Calculated properties

* RbNaH2I4 in I222: MACE-MPA-0 (machine-learned potential) volume 37 Å³ per atom
* ZrHfCN in I-4m2: r²SCAN+SOC volume 12 Å³ per atom
* Cs2SiCl5I in I4mm: PET-MAD-S 1.6+D3(BJ) (machine-learned potential) volume 31 Å³ per atom
* KNaAl2Si2 in P4mm: LDA volume 22 Å³ per atom
* Au$_{2}$Cd in Immm: BEEF-vdW volume 20 Å³ per atom
* Zr$_{2}$VCr in R-3m: HSE (remark: doubtful) volume 19 Å³ per atom
* AgSnSb in F-43m: HSE volume 26 Å³ per atom
* BiAsO$_{4}$ in Pbcn: HISS volume 13 Å³ per atom [lab value: BiAsO4 (P21/c): volume 13.35 Å³/atom (diffraction)]